Computed values

YIn₂GaO₆ (P6̄m2, no. 187) by rVV10 → mean atomic volume 13.7 Å³/atom
CdMnSeTe (Cm) by PET-OMat-S (machine-learned potential) → mean atomic volume 31.0 Å³/atom
Pb₃Si₃P₈ (P6̄, no. 174) by PET-OMat-S (machine-learned potential) → mean atomic volume 26.9 Å³/atom
Cs₂Sn₂Br₃I₃ (Pmmm, no. 47) by PET-OMat-S (machine-learned potential) → mean atomic volume 45.6 Å³/atom
α-gallium oxide, +2.4% uniaxial strain parallel to [0001] by GFN1-xTB (tight binding) → mean atomic volume 10.6 Å³/atom; vs measured: unstrained Ga2O3 (C2/m): volume 10.44 Å³/atom (273 K, diffraction)
CdMg₂ZnTe₄ (P4̄2m, no. 111), -1% uniaxial strain parallel to [100] by DFT (PBEsol) → mean atomic volume 32.1 Å³/atom
Hg4SnSe5 (I4/mmm) by DFT (PBEsol) → mean atomic volume 23.5 Å³/atom
ZrTa₂C₃ (C2/m, no. 12), Immm configuration by DFT (PBE) → mean atomic volume 11.8 Å³/atom
Co₁₁Pd₃ (P3m1, no. 156), under biaxial strain of -1.2% in the (0001) plane by MACE-MPA-0 (machine-learned potential) → mean atomic volume 11.8 Å³/atom
Ba₂ZrSnO₆ (P4/mmm, no. 123), at a pressure of 10 GPa by DFT-LDA → mean atomic volume 13.4 Å³/atom
Li₂GaAlO₄ (Pc, no. 7), under biaxial strain of +2% in the (001) plane by MACE-MPA-0+D3(BJ) (machine-learned potential) → mean atomic volume 10.9 Å³/atom
InSn (P3m1, no. 156) by DFT-LDA → mean atomic volume 25.5 Å³/atom